DFT results

[MS1] B2 RuV in Pm-3m, biaxially strained by +3% in the (110) plane: density of states within about 0.2 eV of the Fermi level = 1.579 states/eV per atom, mean Fermi velocity = 3.095 10⁵ m/s, energy relative to the unstrained cell = 23.13 meV/atom, mean in-plane stress, positive in tension = 9.571 GPa
[r²SCAN] monoclinic Ir-Rh-Cu compound Ir₃RhCu in Cm: density = 18.09 g/cm³, mean distance to the nearest neighbour = 2.655 Å, lattice constant a = 8.468 Å, lattice constant b = 3.798 Å, lattice constant c = 5.978 Å, β of the conventional cell = 134.8 °
[HISS+SOC] rhombohedral COZr₂ in R-3m, +1% [0001] uniaxial strain: density of states within about 0.2 eV of the Fermi level = 0.215 states/eV per atom, mean Fermi velocity = 7.652 10⁵ m/s, energy relative to the unstrained cell = 1.257 meV/atom, uniaxial stress, positive in tension = 3.211 GPa
[PBEsol] trigonal strontium tin vanadium oxide (SrSnV₂O₈) in P-3m1: shear modulus (Hill average) = 23.31 GPa, Young's modulus (Hill average) = 63.43 GPa, Poisson's ratio (Hill average) = 0.360, transverse speed of sound in a polycrystal = 2.434 km/s, elastic Debye temperature = 328.4 K
[HSE06] orthorhombic AlAsB₃P₃ in Amm2 (remark: without LO-TO splitting): highest zone-center phonon frequency = 728 cm-1
[rVV10] monoclinic ordered AlSe₀.₇₅S₀.₂₅ in Cm (remark: doubtful): mean electron effective mass = 0.43 m_e
[LDA] monoclinic P₂Se in P2₁/m, (001) biaxial strain, ε_∥ = +1.5%, ε_⊥ = 0: lowest optical phonon at the zone centre (negative if imaginary) = 71.86 cm⁻¹
[MACE-MPA-0 (machine-learned potential)] PdV2O6 in C2/m: volume = 17 Å³/atom
[rVV10] Cd2Cl3Br in Pmm2: volume = 27 Å³/atom
[PBEsol] tetragonal Ta-Pt-Cu compound TaPt₂Cu in I4/mmm: volume = 15 Å³/atom
[optB88-vdW] monoclinic ruthenium selenide (RuSe₂) in C2/m, +3.6% [001]/[010] shear strain: energy relative to the unstrained cell = 5.318 meV/atom, shear stress = 2.211 GPa
[r²SCAN] cubic platinum germanide (PtGe₂) in Fm-3m (remark: doubtful): density of states within about 0.4 eV of the Fermi level = 0.348 states/eV per atom
[HSE06] orthorhombic CN₃Nb₂W₂ in Amm2, lattice fixed to that of Ta₂Nb₂CN₃: calculated band gap = 0.0 eV
[PET-MAD-S 1.6 (machine-learned potential)] tetragonal hafnium molybdenum nitride (HfMoN) in P4/nmm: volume = 13 Å³/atom
[rSCAN] cubic Nb-Rh compound Nb₃Rh in Fm-3m: formation energy = -0.2 eV/atom
[HSE12] tetragonal strontium gold copper germanide (SrAuCuGe₂) in I-4m2: lowest optical phonon at the zone centre (negative if imaginary) = 43.34 cm⁻¹
[PBEsol] tetragonal CHfN₃Ti₃ in I4mm: volume = 10 Å³/atom
[PET-MAD-S 1.6 (machine-learned potential)] rhombohedral F₆IK in R-3 (remark: without LO-TO splitting): highest zone-center phonon frequency = 572 cm-1
[r2SCAN+D4] monoclinic ClHK₂O in P2₁/m: static dielectric constant = 6
[PBEsol] tetragonal BiLaO₂Se in I4mm: volume = 19 Å³/atom
[PBEsol] orthorhombic Mo-W compound Mo₅W in Cmmm: density of states within about 0.4 eV of the Fermi level = 0.613 states/eV per atom, highest zone-centre vibration of the computed cell = 258.1 cm⁻¹
[r²SCAN] tetragonal yttrium gold zinc germanide (YAuZn₂Ge) in I4mm: density = 8.691 g/cm³, mean distance to the nearest neighbour = 2.647 Å, lattice constant a = 4.035 Å, lattice constant c = 11.48 Å, mean distance from the Y site to its 16 nearest neighbours = 3.317 Å
[HISS] tetragonal Ta-Au compound TaAu₂ in I4/mmm (remark: doubtful: the cell is unstable against strain in DFT): elastic constant C11 = 182.2 GPa, elastic constant C12 = 248.3 GPa, elastic constant C13 = 210.3 GPa, elastic constant C33 = 191.9 GPa, elastic constant C44 = 95.97 GPa
[MS2] WC-type HfS: volume = 17 Å³/atom
[r2SCAN+rVV10] 2H-MoTe₂, +2.25% [1-100] uniaxial strain: volume = 26 Å³/atom; vs experiment: unstrained MoTe2 (P63/mmc): volume 24.96 Å³/atom (diffraction)
[PBEsol] triclinic cadmium silver scandium telluride (CdAgScTe₃) in P1: volume = 33 Å³/atom
[PBEsol] K2CaZnF6 in Fm-3m: formation energy = -3.0 eV/atom
[rVV10] triclinic Al₄H₄SSe₃ in P1: volume = 21 Å³/atom
[r²SCAN] rhombohedral ordered Mg₀.₅Zn₀.₅S in R3m: volume = 21 Å³/atom
[r2SCAN+SOC] tetragonal Y-Rh-Pd compound Y₄Rh₃Pd in P4/mmm: formation energy = -0.9 eV/atom
[HSE06] monoclinic InNaSTe in Cc: calculated band gap = 2.4 eV
[vdW-DF3-opt2] TiNbSb in I4mm: density of states within about 0.2 eV of the Fermi level = 0.630 states/eV per atom, mean Fermi velocity = 3.610 10⁵ m/s